{"compound": "Hf₂Mo", "space_group": "P3̄m1, No. 164", "system": "under an applied pressure of 1 GPa", "method": "DFT-PBE", "lattice parameter along the a axis [Å]": 3.156, "length of lattice vector c [Å]": 14.13, "D_calc [g/cm³]": 12.34, "average nearest-neighbor distance [Å]": 2.882, "mean Mo-site bond distance (CN = 3) [Å]": 2.584}
{"compound": "Ag₅LiF₆", "space_group": "P3̄m1, No. 164", "system": "-2% (0001) biaxial strain", "method": "DFT-PBE", "lattice parameter along the a axis [Å]": 3.080, "length of lattice vector c [Å]": 19.73, "D_calc [g/cm³]": 6.765, "average nearest-neighbor distance [Å]": 2.390, "shortest Ag nearest-neighbour distance [Å]": 2.489, "largest Ag–ligand distance in the first coordination shell [Å]": 2.520}
{"compound": "Bi₄AsO₄Br", "space_group": "C2/m, No. 12", "method": "DFT-PBE", "lattice parameter along the a axis [Å]": 12.93, "cell parameter along the b axis [Å]": 3.932, "length of lattice vector c [Å]": 8.142, "D_calc [g/cm³]": 8.718, "average nearest-neighbor distance [Å]": 2.445, "β (conventional cell) [°]": 104.0}
{"compound": "W₂Mo₃N₅", "space_group": "P6̄m2, No. 187", "method": "DFT-PBEsol", "lattice parameter along the a axis [Å]": 2.845, "length of lattice vector c [Å]": 14.26, "D_calc [g/cm³]": 12.05, "average nearest-neighbor distance [Å]": 2.161, "shortest N nearest-neighbour distance [Å]": 2.147, "largest N–ligand distance in the first coordination shell [Å]": 2.211}
{"compound": "Sn₃PbSeS₃", "space_group": "P4/mmm, No. 123", "method": "DFT-r2SCAN", "lattice parameter along the a axis [Å]": 5.905, "length of lattice vector c [Å]": 5.918, "D_calc [g/cm³]": 5.942, "average nearest-neighbor distance [Å]": 2.953}
{"compound": "Hf2Zr2CN3", "space_group": "Imm2", "method": "DFT-PBEsol", "lattice parameter along the a axis [Å]": 4.548, "cell parameter along the b axis [Å]": 4.550, "length of lattice vector c [Å]": 9.125, "D_calc [g/cm³]": 10.44, "average nearest-neighbor distance [Å]": 2.251, "shortest C nearest-neighbour distance [Å]": 2.223}
{"compound": "AlGa", "space_group": "P4/mmm, No. 123", "system": "under an applied pressure of 2 GPa", "method": "DFT-PBE", "lattice parameter along the a axis [Å]": 2.948, "length of lattice vector c [Å]": 3.923, "D_calc [g/cm³]": 4.709, "average nearest-neighbor distance [Å]": 2.863, "shortest Ga nearest-neighbour distance [Å]": 2.863, "largest Ga–ligand distance in the first coordination shell [Å]": 2.948}
{"compound": "Sc₃BN₄", "space_group": "Pm, No. 6", "system": "under an applied pressure of 9 GPa", "method": "DFT-PBEsol", "lattice parameter along the a axis [Å]": 4.507, "cell parameter along the b axis [Å]": 3.446, "length of lattice vector c [Å]": 11.52, "D_calc [g/cm³]": 3.743, "average nearest-neighbor distance [Å]": 1.819, "shortest B nearest-neighbour distance [Å]": 1.428}
{"compound": "La₅Fe₃Al₂", "space_group": "I2₁3, No. 199", "method": "DFT-PBE", "lattice parameter along the a axis [Å]": 9.765}
{"compound": "CrVBi2", "space_group": "P-3m1", "system": "+0.8% biaxial strain in the (0001) plane", "method": "DFT-PBEsol", "lattice parameter along the a axis [Å]": 4.088, "length of lattice vector c [Å]": 6.053, "D_calc [g/cm³]": 9.873, "average nearest-neighbor distance [Å]": 2.797, "shortest Bi nearest-neighbour distance [Å]": 2.791, "largest Bi–ligand distance in the first coordination shell [Å]": 2.817}
{"compound": "NaSb", "space_group": "P2₁/c, No. 14", "method": "DFT-PBE", "lattice parameter along the a axis [Å]": 6.795, "cell parameter along the b axis [Å]": 6.408, "length of lattice vector c [Å]": 12.54, "D_calc [g/cm³]": 3.958, "average nearest-neighbor distance [Å]": 3.075, "β (conventional cell) [°]": 117.2, "measured": "a = 6.8, b = 6.34, c = 12.48 Å (experimental cell quoted from Crystal Structures 1, on the paper's own axes), density = 4.03 g/cm³ (monoclinic, calculated density)"}
{"compound": "WMoSe₂Te₂", "space_group": "P6̄m2, No. 187", "system": "+0.5% (0001) biaxial strain", "method": "rev-vdW-DF2", "lattice parameter along the a axis [Å]": 3.429, "length of lattice vector c [Å]": 13.58, "D_calc [g/cm³]": 8.321, "average nearest-neighbor distance [Å]": 2.643, "shortest Se nearest-neighbour distance [Å]": 2.573, "largest Se–ligand distance in the first coordination shell [Å]": 2.573}
{"compound": "V₃Mn₃Ga₂N₂", "space_group": "P4̄m2, No. 115", "system": "-0.5% (110) biaxial strain", "method": "DFT-PBE", "lattice parameter along the a axis [Å]": 3.876, "length of lattice vector c [Å]": 7.688, "D_calc [g/cm³]": 6.974, "average nearest-neighbor distance [Å]": 2.077, "shortest Ga nearest-neighbour distance [Å]": 2.664, "largest Ga–ligand distance in the first coordination shell [Å]": 2.797}
{"compound": "Co₄GeSi₃", "space_group": "R3, No. 146", "system": "+0.5% (0001) biaxial strain", "method": "DFT-r2SCAN", "lattice parameter along the a axis [Å]": 6.285, "length of lattice vector c [Å]": 7.685, "D_calc [g/cm³]": 7.439, "average nearest-neighbor distance [Å]": 2.311, "shortest Co nearest-neighbour distance [Å]": 2.302, "largest Co–ligand distance in the first coordination shell [Å]": 2.765}
{"compound": "Rb₂K₄Cr₂O₇", "space_group": "P2₁/c, No. 14", "method": "PBE+U", "lattice parameter along the a axis [Å]": 6.748, "cell parameter along the b axis [Å]": 9.297, "length of lattice vector c [Å]": 11.42, "β (conventional cell) [°]": 124.1}
{"compound": "Y₂Cr₁₇C₃", "space_group": "R3̄m, No. 166", "method": "DFT-PBE", "lattice parameter along the a axis [Å]": 8.697, "length of lattice vector c [Å]": 12.62}
{"compound": "NbCo₂Ge", "space_group": "Fm3̄m, No. 225", "system": "under an applied pressure of 8 GPa", "method": "DFT-PBEsol", "lattice parameter along the a axis [Å]": 5.810, "D_calc [g/cm³]": 9.599, "average nearest-neighbor distance [Å]": 2.516, "mean Nb-site bond distance (CN = 8) [Å]": 2.516}
{"compound": "CoCrS₂Br₂", "system": "nanosheet", "method": "DFT-PBEsol", "lattice parameter along the a axis [Å]": 3.410, "cell parameter along the b axis [Å]": 4.512, "average nearest-neighbor distance [Å]": 2.321, "out-of-plane distance between the outermost atoms [Å]": 5.492, "shortest Co nearest-neighbour distance [Å]": 2.221, "largest Co–ligand distance in the first coordination shell [Å]": 2.379}
{"compound": "ScTiN2", "space_group": "Pmmn", "method": "DFT-PBE", "lattice parameter along the a axis [Å]": 3.080, "cell parameter along the b axis [Å]": 4.382, "length of lattice vector c [Å]": 6.198, "D_calc [g/cm³]": 4.798, "average nearest-neighbor distance [Å]": 2.150}
{"compound": "Sn₆SSe₃Te₂", "space_group": "C2/m, No. 12", "system": "+2.4% (001) biaxial strain", "method": "DFT-r2SCAN", "lattice parameter along the a axis [Å]": 19.31, "cell parameter along the b axis [Å]": 4.422, "length of lattice vector c [Å]": 8.513, "D_calc [g/cm³]": 5.853, "average nearest-neighbor distance [Å]": 2.994, "shortest Te nearest-neighbour distance [Å]": 3.086}
{"compound": "Ti₄Ni₃P₈", "space_group": "P4̄m2, No. 115", "system": "-2.4% (001) biaxial strain", "method": "DFT-PBE", "lattice parameter along the a axis [Å]": 3.399, "length of lattice vector c [Å]": 17.31, "D_calc [g/cm³]": 5.109, "average nearest-neighbor distance [Å]": 2.367, "shortest Ni nearest-neighbour distance [Å]": 2.178, "largest Ni–ligand distance in the first coordination shell [Å]": 2.404}
{"compound": "Ga₃ScO₆", "space_group": "Cm, No. 8", "system": "-1.2% (001) biaxial strain", "method": "DFT-PBEsol", "lattice parameter along the a axis [Å]": 12.39, "cell parameter along the b axis [Å]": 3.072, "length of lattice vector c [Å]": 5.931, "D_calc [g/cm³]": 5.289, "average nearest-neighbor distance [Å]": 1.875, "shortest Ga nearest-neighbour distance [Å]": 1.835}
{"compound": "K₂CuAs", "space_group": "Cmcm, No. 63", "method": "DFT-PBE", "lattice parameter along the a axis [Å]": 10.15, "cell parameter along the b axis [Å]": 7.623, "length of lattice vector c [Å]": 5.960, "D_calc [g/cm³]": 3.120, "average nearest-neighbor distance [Å]": 2.892, "shortest Cu nearest-neighbour distance [Å]": 2.357}
{"compound": "Ge₂Si", "space_group": "P3m1, No. 156", "method": "DFT-PBEsol", "lattice parameter along the a axis [Å]": 3.960, "length of lattice vector c [Å]": 9.692, "D_calc [g/cm³]": 4.374, "average nearest-neighbor distance [Å]": 2.413, "shortest Si nearest-neighbour distance [Å]": 2.402, "largest Si–ligand distance in the first coordination shell [Å]": 2.419}
{"compound": "RuRhCo₈", "space_group": "P3m1, No. 156", "system": "+1% uniaxial deformation along [112̄0]", "method": "DFT-PBE", "lattice parameter along the a axis [Å]": 2.570, "length of lattice vector c [Å]": 20.23, "D_calc [g/cm³]": 9.626, "average nearest-neighbor distance [Å]": 2.489, "shortest Rh nearest-neighbour distance [Å]": 2.570, "largest Rh–ligand distance in the first coordination shell [Å]": 2.609}
{"compound": "Cs2TlMnF6", "space_group": "R-3m", "method": "PBE+U", "lattice parameter along the a axis [Å]": 6.402, "length of lattice vector c [Å]": 40.56}
{"compound": "Ba₃Eu₃C₂Bi₂", "space_group": "P6₃/mmc, No. 194", "method": "PBE+U", "lattice parameter along the a axis [Å]": 7.640, "length of lattice vector c [Å]": 12.85}
{"compound": "Si₄Ge₃Sn", "space_group": "Pm, No. 6", "system": "-2% (001) biaxial strain", "method": "DFT-PBEsol", "lattice parameter along the a axis [Å]": 6.436, "cell parameter along the b axis [Å]": 3.901, "length of lattice vector c [Å]": 6.971, "D_calc [g/cm³]": 4.260, "average nearest-neighbor distance [Å]": 2.374, "shortest Sn nearest-neighbour distance [Å]": 2.511}
{"compound": "SmCoAl", "space_group": "Pnma, No. 62", "method": "DFT-PBE", "lattice parameter along the a axis [Å]": 6.848, "cell parameter along the b axis [Å]": 4.058, "length of lattice vector c [Å]": 8.025}
{"compound": "3R-molybdenum diselenide", "space_group": "R3m, No. 160", "system": "+0.75% (0001) biaxial strain", "method": "PBE+D3(BJ)", "lattice parameter along the a axis [Å]": 3.308, "length of lattice vector c [Å]": 18.89, "D_calc [g/cm³]": 7.062, "average nearest-neighbor distance [Å]": 2.533, "shortest Se nearest-neighbour distance [Å]": 2.532, "largest Se–ligand distance in the first coordination shell [Å]": 2.534, "measured": "unstrained MoSe2 (3R, R3m): a = 3.292, c = 19.392 Å; unstrained MoSe2 (hexagonal, P63/mmc): density = 6.9 g/cm³ (298 K)"}
{"compound": "V₂MnCoAs₂", "space_group": "R3m, No. 160", "system": "-1.5% (112̄0) biaxial strain", "method": "DFT-PBE", "lattice parameter along the a axis [Å]": 3.889, "length of lattice vector c [Å]": 18.73, "D_calc [g/cm³]": 7.323, "average nearest-neighbor distance [Å]": 2.330, "shortest Mn nearest-neighbour distance [Å]": 2.262, "largest Mn–ligand distance in the first coordination shell [Å]": 2.419}
{"compound": "Ga₄AsSb₃", "space_group": "R3m, No. 160", "method": "DFT-PBEsol", "lattice parameter along the a axis [Å]": 4.252, "length of lattice vector c [Å]": 83.06, "D_calc [g/cm³]": 5.508, "average nearest-neighbor distance [Å]": 2.571}